Simulation summary

Within hybrid DFT (HSE06), a Sb substitutional on As in AsIrTe in P2₁3, #198 (1 in 8) is found to have a computed largest spacing between adjacent energy levels near the Fermi level of 1.423 eV and a computed energy gap between occupied and unoccupied states of 1.423 eV.
Measurements on undoped Si (open-framework Si24, Cmcm) find a band gap of 1.3 eV (quasidirect). Within hybrid DFT (HSE06), Mo on a lattice site (site 3 of 3) in open-framework silicon (Si24) in Cmcm, #63 (1 in 36) is found to have a computed largest spacing between adjacent energy levels near the Fermi level of 0.797 eV, a computed energy gap between occupied and unoccupied states of 0.797 eV, a total magnetic moment per cell of 2 Bohr magnetons and a largest local magnetic moment (spin contribution) of 1.739 Bohr magnetons.
Within HSEsol, a Sb substitutional on Pd in H₄PdRb₂ in P4₂/mnm, #136 (1 in 8) is found to have a computed largest spacing between adjacent energy levels near the Fermi level of 1.650 eV, a computed energy gap between occupied and unoccupied states of 1.115 eV, a total magnetic moment per cell of 1 Bohr magnetons and a largest local magnetic moment (spin contribution) of 0.216 Bohr magnetons.
Measurements on CaSnO3 (R-3) find a band gap of 4.4 eV (powder, optical absorption). Within r²SCAN50, ilmenite-type calcium stannate is found to have a computed largest spacing between adjacent energy levels near the Fermi level of 8.127 eV and a computed energy gap between occupied and unoccupied states of 8.127 eV.
A Sb substitutional on Te (site 5 of 6) in CdMg₃Te₆Zn₂ in P1, #1 (1 in 24) was studied in DD-RSH-CAM, where its computed largest spacing between adjacent energy levels near the Fermi level equals 1.290 eV, its computed energy gap between occupied and unoccupied states equals 0.997 eV, its total magnetic moment per cell equals 1 Bohr magnetons and its largest local magnetic moment (spin contribution) equals 0.386 Bohr magnetons.
Within hybrid DFT (HSE06), a Cu substitutional on Ca (site 2 of 2) in two-layer pseudowollastonite (calcium metasilicate) (1 in 6) (remark: doubtful) is found to have a computed largest spacing between adjacent energy levels near the Fermi level of 3.847 eV.
A P substitutional on Se in C₄HgMnN₄Se₄ in P1, #1 (1 in 8) was studied in DFT (LDA) (remark: doubtful: the run may have ended in a false, metastable or unconverged electronic or spin state), where its computed largest spacing between adjacent energy levels near the Fermi level equals 1.553 eV and its computed energy gap between occupied and unoccupied states equals 0.150 eV.
Within DD-PBE0, Mn₃O₇Zn in R3̄, #148 (remark: not the ground state) is found to have a computed largest spacing between adjacent energy levels near the Fermi level of 2.982 eV, a computed energy gap between occupied and unoccupied states of 2.982 eV and a largest local magnetic moment (spin contribution) of 2.652 Bohr magnetons.
Within HSE06+D3(BJ), Sb substituting for Se in H2VSeO5 in P-1 (1 in 4) (remark: doubtful) is found to have a computed largest spacing between adjacent energy levels near the Fermi level of 1.440 eV.
Mg4Si4SeO11 in P1 (middle pair) was studied in MS-B86bl (remark: doubtful: the cells may differ in a second way, such as a distortion that only some of them made, so their differences needn't come from the stated change), where its computed largest spacing between adjacent energy levels near the Fermi level equals 3.243 eV.
Within HSE12, O₅PdTe₂ in C2/c, #15 is found to have a computed largest spacing between adjacent energy levels near the Fermi level of 3.356 eV and a computed energy gap between occupied and unoccupied states of 3.356 eV.
Within RS-DDH, O₄Sc₂Zn in R3m, #160 is found to have a computed largest spacing between adjacent energy levels near the Fermi level of 5.887 eV and a computed energy gap between occupied and unoccupied states of 5.887 eV.
Within hybrid DFT (HSE06), a neutral Zn-on-Mg antisite defect in ordered Mg₀.₅Zn₀.₅S in Pna2₁, #33 (32-atom cell) is found to have a computed largest spacing between adjacent energy levels near the Fermi level of 3.833 eV and a computed energy gap between occupied and unoccupied states of 3.833 eV.
Within HSE12, an ultrathin sheet of titanium disulfide is found to have a computed largest spacing between adjacent energy levels near the Fermi level of 0.792 eV and a computed energy gap between occupied and unoccupied states of 0.792 eV.
Within vdW-DF2, Rb2VF4 in I4/mmm is found to have a computed largest spacing between adjacent energy levels near the Fermi level of 1.064 eV and a computed energy gap between occupied and unoccupied states of 1.064 eV.
Within hybrid DFT (HSE06), the neutral Br self-interstitial in Br₆CdNa₂Sn in R3, #146 (30-atom cell) is found to have a computed largest spacing between adjacent energy levels near the Fermi level of 1.849 eV, a computed energy gap between occupied and unoccupied states of 0.634 eV, a total magnetic moment per cell of 1 Bohr magnetons and a largest local magnetic moment (spin contribution) of 0.256 Bohr magnetons.